{"formula": "PbZnAsSb", "sg": "#9", "xc": "r2SCAN+SOC", "calculated band gap [eV]": 0.00}
{"formula": "Na₂TeSOF₄", "sg": "#8", "xc": "OFR2", "volume [Å³/atom]": 16.6}
{"formula": "Ni7Ge", "sg": "Fm-3m", "case": "+3.6% biaxial strain in the (001) plane", "xc": "r2SCAN+rVV10", "density of states within about 0.2 eV of the Fermi level [states/eV per atom]": 0.921, "spin polarisation near the Fermi level [%]": -60.00, "largest spin moment on one atom [μB]": 0.835, "energy relative to the unstrained cell [meV/atom]": 20.46, "mean in-plane stress, positive in tension [GPa]": 7.623}
{"formula": "La₃As₂", "sg": "#12", "xc": "GGA-PBEsol", "volume [Å³/atom]": 32.4}
{"formula": "AlGaYLa", "sg": "#38", "xc": "GGA-PBEsol", "volume [Å³/atom]": 25.8}
{"formula": "Pt₂MgBaO₆", "sg": "#38", "xc": "GGA-PBEsol", "remark": "doubtful", "mean electronic relative permittivity": 8.315, "long-wavelength refractive index (mean over directions)": 2.884}
{"formula": "PtFe₂Mn", "sg": "#139", "case": "constrained to the MnFe₂Ni lattice", "xc": "r²SCAN", "remark": "doubtful: it relaxed to a cell whose proportions differ from the given one's by over 8%", "density of states within about 0.2 eV of the Fermi level [states/eV per atom]": 0.586, "mean Fermi velocity [10⁵ m/s]": 4.683, "spin polarisation near the Fermi level [%]": -38.72, "largest spin moment on one atom [μB]": 3.404}
{"formula": "AuTa₂", "sg": "#140", "case": "constrained to the Zr₂Au lattice", "xc": "GGA-PBEsol", "density of states within about 0.2 eV of the Fermi level [states/eV per atom]": 0.974, "Drude plasma energy (mean over directions) [eV]": 3.306, "Drude plasma energy (in the basal plane) [eV]": 2.780, "Drude plasma energy (along c) [eV]": 4.164, "resistivity times mean free path, ρλ (mean over directions) [10⁻¹⁶ Ω m²]": 16.42, "resistivity times mean free path, ρλ (in the basal plane) [10⁻¹⁶ Ω m²]": 21.55}
{"formula": "Mo3TiV2C6", "sg": "P3m1", "xc": "r²SCAN", "density [g/cm³]": 7.172, "mean distance to the nearest neighbour [Å]": 2.134, "lattice constant a [Å]": 3.021, "lattice constant c [Å]": 14.93, "mean distance from the Mo site to its 6 nearest neighbours [Å]": 2.167}
{"formula": "ordered Cd₀.₆Mg₀.₄Se", "sg": "#160", "case": "+2.4% shear deformation between [11̄00] and [112̄0]", "xc": "LDA", "calculated smallest direct gap [eV]": 0.733}
{"formula": "TaPt", "sg": "P4/nmm", "xc": "MS-PBEl", "volume [Å³/atom]": 16.4}
{"formula": "TaHf₃Se₆Te₂", "sg": "#10", "xc": "rVV10", "lowest optical phonon at the zone centre (negative if imaginary) [cm⁻¹]": 20.66}
{"formula": "ordered Zn₀.₅Hg₀.₅PbS₂", "sg": "#111", "xc": "PBEsol+U", "volume [Å³/atom]": 27.5}
{"formula": "Al₅N₂AsSb₂", "sg": "#160", "xc": "LDA", "calculated band gap [eV]": 0.00}
{"formula": "Mg₇S₂Se₃Te₂", "sg": "#160", "xc": "GGA-PBEsol", "volume [Å³/atom]": 26.9}
{"formula": "ZrZnCoAl", "sg": "F-43m", "xc": "rev-vdW-DF2", "calculated band gap [eV]": 0.00}
{"formula": "AlSr₂O₃H", "sg": "#107", "case": "ε_biax = +3% in the (110) plane, all other strains zero", "xc": "r²SCAN", "static permittivity": 12.9}
{"formula": "MgLa2TiO6", "sg": "R-3", "xc": "PBEsol+U", "calculated band gap [eV]": 3.71}
{"formula": "Pt₂NbCd", "sg": "#123", "xc": "GGA-PBEsol", "volume [Å³/atom]": 16.3}
{"formula": "CdCu₂SiS₂Se₂", "sg": "#5", "xc": "GGA-PBEsol", "bulk modulus [GPa]": 77}
{"formula": "Al₂VNb₅", "sg": "#139", "xc": "HSE03", "longitudinal speed of sound in a polycrystal [km/s]": 5.691, "transverse speed of sound in a polycrystal [km/s]": 2.606, "elastic Debye temperature [K]": 341.7}
{"formula": "MgY3C", "sg": "Pm-3m", "xc": "LDA", "volume [Å³/atom]": 23.3}
{"formula": "WPt2", "sg": "Immm", "case": "+3% biaxial strain in the (001) plane", "xc": "r²SCAN", "longest distance from Pt to its first shell of neighbours [Å]": 2.854, "strain normal to the (001) plane [%]": -1.852}
{"formula": "ordered In₀.₂₅Al₀.₇₅P₀.₅Sb₀.₅", "sg": "#35", "xc": "GW (G0W0@HSE06)", "calculated band gap [eV]": 1.26}
{"formula": "MgSn3O4", "sg": "Pmm2", "xc": "rVV10", "remark": "without LO-TO splitting", "top optical phonon [cm-1]": 582}
{"formula": "SiGeO4", "sg": "Cc", "case": "+1.6% biaxial strain in the (001) plane, other dimensions held", "xc": "PET-OMat-S (machine-learned potential)", "energy relative to the unstrained cell [meV/atom]": 2.024, "mean in-plane stress, positive in tension [GPa]": 1.227}
{"formula": "alpha-Bi", "case": "ε_[11̄00] = +1.5%, uniaxial", "xc": "GGA-PBEsol", "volume [Å³/atom]": 34.6, "experiment": "unstrained Bi (R-3m): volume = 35.39 Å³/atom (diffraction)"}
{"formula": "L11 CuNi", "sg": "R-3m", "xc": "LDA", "density of states within about 0.2 eV of the Fermi level [states/eV per atom]": 0.834, "mean Fermi velocity [10⁵ m/s]": 3.561, "largest spin moment on one atom [μB]": 0.001}
{"formula": "TiNbC₂", "sg": "#59", "xc": "GGA-PBEsol", "remark": "without LO-TO splitting", "top optical phonon [cm-1]": 655}
{"formula": "MoVS₃Se", "sg": "#1", "xc": "mTASK", "density of states within about 0.4 eV of the Fermi level [states/eV per atom]": 0.459}
{"formula": "Cd2Zn2SeS3", "sg": "C2", "xc": "HISS", "calculated band gap [eV]": 2.86}
{"formula": "ordered Cd₂PdGa₀.₅Al₀.₅", "sg": "#187", "case": "constrained to the Mg₄Pd₂GaAl lattice", "xc": "r²SCAN", "density of states within about 0.2 eV of the Fermi level [states/eV per atom]": 0.213}